## Bi2Te3-type In2Te3, Cu on the In site (CuIn), site fraction 1/14
HISS results
density of states within about 0.4 eV of the Fermi level: 0.303 states/eV per atom

## MoO8Sr4V (Cmmm)
optPBE-vdW results
density of states within about 0.4 eV of the Fermi level: 0.304 states/eV per atom
spin polarisation near the Fermi level: 42.32 %
largest spin moment on one atom: 1.222 μB

## AgMgRbTe2, (100) slab, film thickness ~9 Å
N12-SX results
ionization energy: 4.43 eV

## FeNi3 (Fmmm)
SevenNet-0 (machine-learned potential) results
volume: 11.0 Å³/atom
experimental value: FeNi3 (Pm-3m): volume 11.14 Å³/atom (diffraction)

## Y2ScN3 (P-3m1)
HSE06 hybrid DFT results
formation energy: -1.87 eV/atom

## (100) Ir2Sn3 surface (C2/c), d_slab = 9.9 Å
HSE12 results
density of states within about 0.2 eV of the Fermi level: 0.257 states/eV per atom

## S5Se3 (P1)
rev-vdW-DF2 results
mean electron effective mass: 0.61 m_e

## PuH3 (P63/mmc), Hf substituting for Pu, 1 in 6
DFT-LDA results
substitution energy: -0.55 eV

## Hf4O (Pm-3m), neutral O interstitial (O(i)), in the hafnium-rich limit, using a cell of 40 atoms
PET-OMAD-S (machine-learned potential) results
formation energy: 0.76 eV

## BaCaTe4 (P4/nbm)
HSE06 hybrid DFT results
formation energy: -1.29 eV/atom

## beta1-Ni3Si, Cd on the Si site (CdSi), site fraction 1/8
HSE06 hybrid DFT results
substitution energy: 3.03 eV

## BaMg6Zn4 (P-6m2), neutral Mg vacancy (VMg) (11-fold site), 33-atom simulation cell, with respect to the elemental phases
DFT (PBEsol) results
formation energy: 1.39 eV